Simulation summary

formula	space group	theory	result	measured
pyrite-type MnSe$_{2}$	-	r²SCAN+rVV10	E$_{f}$ -0.6 eV/atom	formation enthalpy -40 kcal/mol
Sn2P2Se6	P21/c	optB88-vdW	V/N 26 Å^3/atom	volume 25.23 Å³/atom (diffraction)
NbI5	P-1	vdW-DF-cx	V/N 37 Å^3/atom	volume 37.95 Å³/atom (diffraction)
LiBH4	Pnma	revPBE+D3	V/N 8 Å^3/atom	-